Calculated properties

compound  symmetry  case  experiment  functional  remark  result
triclinic ordered Al₁.₅Ga₀.₅Te₃  #1  -  -  GGA-PBEsol  doubtful  average high-frequency dielectric constant 9.418; n∞ (orientational average) 3.069
monoclinic PbS  #11  under an applied pressure of 1.5 GPa  PbS (Fm-3m) at ambient pressure: refractive index = 3.91 (average index); PbS (rock-salt, Fm-3m) at ambient pressure: electronic permittivity = 18.4  GGA-PBEsol  doubtful  average high-frequency dielectric constant 12.92; n∞ (orientational average) 3.594
monoclinic ZnCdSSe  #8  under biaxial strain of +1% in the (001) plane  -  GGA-PBEsol  doubtful  average high-frequency dielectric constant 6.835; n∞ (orientational average) 2.614
Al5C3N  P63mc  +1% uniaxial strain along [11-20]  -  r2SCAN+D3(BJ)-ATM  -  average high-frequency dielectric constant 6.498; n∞ (orientational average) 2.549
trigonal ordered Cd₀.₅Zn₀.₅S  #156  -  -  GGA-PBEsol  doubtful  average high-frequency dielectric constant 6.223; n∞ (orientational average) 2.494
monoclinic BaSrCaWO₆  #8  -  -  AM05  -  average high-frequency dielectric constant 4.414; n∞ (orientational average) 2.101
kesterite Ag₂ZnSiS₄  -  -  -  GGA-PBEsol  -  average high-frequency dielectric constant 6.936; n∞ (orientational average) 2.634; refractive index difference ne − no -0.070
tetragonal Mg₂GeO₄  #122  -  Mg2GeO4 (Fd-3m): refractive index = 1.769 (powder, at 589 nm, grain immersion in white light)  AM05  -  average high-frequency dielectric constant 2.965; n∞ (orientational average) 1.722; refractive index difference ne − no -0.009